Simulation summary

PBE predicts that ordered Si0.5Ge0.5O2 [Cmmm, No. 65] has an elastic Debye temperature θD of 880.7 K.
rev-vdW-DF2 gives GeReSe4 [P3m1, No. 156] (at 0.5 GPa) an a-axis lattice constant of 3.556 Å, a unit cell dimension c of 11.74 Å, a crystal density of 7.427 g cm⁻³, a mean nearest-neighbor separation of 2.553 Å and a mean distance between the germanium site and the 6 closest atoms of 2.561 Å.
r²SCAN predicts that ZnCdGaSc3O8 [R3m, No. 160] has a computed minimum direct band gap of 3.289 eV.
PBEsol gives Gd2SeP [R-3m, No. 166] (+0.5% isotropic strain within the (0001) plane) a net magnetic moment μ of 0.00 μB per atom.
PET-OMat-S (machine-learned potential) predicts that ordered W0.5Mo0.5Si2 [P2, No. 3] (remark: without LO-TO splitting) has a highest phonon wavenumber at q = 0 (without LO–TO splitting) of 432 cm^-1.
GFN1-xTB (tight binding) predicts that ordered Sn0.3Ge0.4Si0.3 [Cm, No. 8] has a volume of 25.6 Å³ per atom.
PBE gives SnSiO4 [C2221] (remark: doubtful: it includes the strain energy of another functional's geometry) an E_f of -1.99 eV/atom.
r²SCAN gives FeSi-type ruthenium monosilicide a computed minimum direct band gap of 0.395 eV. Experiment gives it a band gap of 0.31 eV (activated resistivity).